First-principles data

formula & symmetry & system & theory & result & measured \\
\hline
zinc-blende GaAs & - & uniaxial strain ε = -1.5% along [001] & DFT-PBE & mean atomic volume 24 Å^3/atom & unstrained GaAs (F-43m): volume = 22.59 Å³/atom (diffraction) \\
2H-SnS2 & No. 164 & biaxially strained by +1% in the (0001) plane & PBEsol on HSE06 bands + SOC & electron mobility (directional average, 300 K) 73.89 cm2/V·s; μn (∥ strain plane, avg., 300 K) 77.14 cm2/V·s; electron mobility μe normal to the strain plane at room temperature 67.38 cm2/V·s; orientation-averaged mobility of holes at room temperature 22.06 cm2/V·s; 300 K average hole mobility in the plane of the applied strain 6.413 cm2/V·s; out-of-plane hole mobility at room temperature (normal to the strain plane) 53.34 cm2/V·s & unstrained SnS2 (P-3m1): electron mobility = 51.5 cm²/(V s) (295 K, Hall mobility, highest value in a review's table) \\
Pb2HgTe3 & No. 164 & - & DFT (LDA) & mean atomic volume 30 Å^3/atom & - \\
Si2N2O & No. 36 & - & DFT-PBEsol & hole effective mass (harmonic mean over directions) 2.344 m0 & - \\
CsCl-type RuAl & - & - & optB88-vdW & mean atomic volume 14 Å^3/atom & volume = 13.39 Å³/atom (diffraction) \\
B8P7N & No. 156 & - & mBJ & calculated band-gap energy 1.5 eV & - \\
γ-TiCu & P4/nmm & - & SevenNet-0 (machine-learned potential) & mean atomic volume 14 Å^3/atom & volume = 14.22 Å³/atom (diffraction) \\
zinc-blende CdTe & F-43m & at 1 GPa & r2SCAN+rVV10 & electron effective mass m* 0.09 m0 & CdTe (F-43m) at ambient pressure: electron mass = 0.11 m_e (density-of-states) \\